crystal	space group	functional	result	experimental value
LiRuGa2	#225	PBE	length of lattice vector a 6.070 angstrom; mass density 7.350 g/cm³; average nearest-neighbor distance ⟨d_NN⟩ 2.628 angstrom; minimum interatomic distance 2.628 angstrom	a = 6.077 Å (diffraction)
CuPt-ordered GaInAs2	-	r2SCAN	length of lattice vector a 4.165 angstrom; c 20.47 angstrom	-